{"formula": "BeZn3S4", "sg": "P3m1", "case": "P substituting for S (site 2 of 4), 1 in 16", "xc": "PET-MAD-S 1.6 (machine-learned potential)", "energy of substitution [eV]": 2.59}
{"formula": "La2Sn", "sg": "P63/mmc", "case": "(10-10) surface, 19.7 Å film", "xc": "PBE", "calculated energy gap [eV]": 0.00}
{"formula": "SiGe", "sg": "Iba2, orthorhombic", "case": "As substitutional on Ge, 1 in 16", "xc": "PBE", "energy of substitution [eV]": 0.12}
{"formula": "Ge3STe2", "sg": "Cm, monoclinic", "xc": "SevenNet-l3i5 (machine-learned potential)", "V/N [Å^3/atom]": 26.2}
{"formula": "O3-NaScO2", "xc": "LDA", "calculated largest Eg near the Fermi energy [eV]": 3.928, "calculated occupied-unoccupied gap [eV]": 3.928}
{"formula": "Ti2WAl9", "sg": "P4/mmm, tetragonal", "case": "Si substitutional on Al (site 3 of 4), 1 in 18", "xc": "PBEsol", "N(E) within ~0.4 eV of EF [states/eV per atom]": 0.611}
{"formula": "NiAgIn", "sg": "P3m1", "case": "(11-20) surface, 6.6 Å film", "xc": "r²SCAN", "surface energy γ [J/m^2]": 0.95}
{"formula": "disilicon dinitride oxide (Si2N2O)", "sg": "Cmc21, orthorhombic", "case": "(010) facet, 8.3 Å film", "xc": "PBE", "E_vac − E_VBM [eV]": 6.54}
{"formula": "wurtzite zinc oxide", "sg": "P63mc, hexagonal", "case": "(10-10) facet, 8.4 Å film", "xc": "PBE", "E_vac − E_VBM [eV]": 5.71, "experiment": "ionisation energy = 7.82 eV ((10-10) face)"}
{"formula": "MgZn5O6", "sg": "C2", "xc": "rigid-ion Morse (force field)", "bulk elastic modulus [GPa]": 146}
{"formula": "aluminum monoxycarbide (Al2CO)", "sg": "P-6m2, hexagonal", "case": "(11-20) facet, 5.1 Å film", "xc": "LDA", "average nearest-neighbor distance [Å]": 1.918, "extent of the slab's atomic coordinates along the surface normal [Å]": 3.640, "shortest interatomic contact [Å]": 1.897}
{"formula": "silicon-III", "case": "neutral N in an interstitial position, 32-atom cell, from the pure elements", "xc": "PBE", "energy of formation [eV]": 0.06}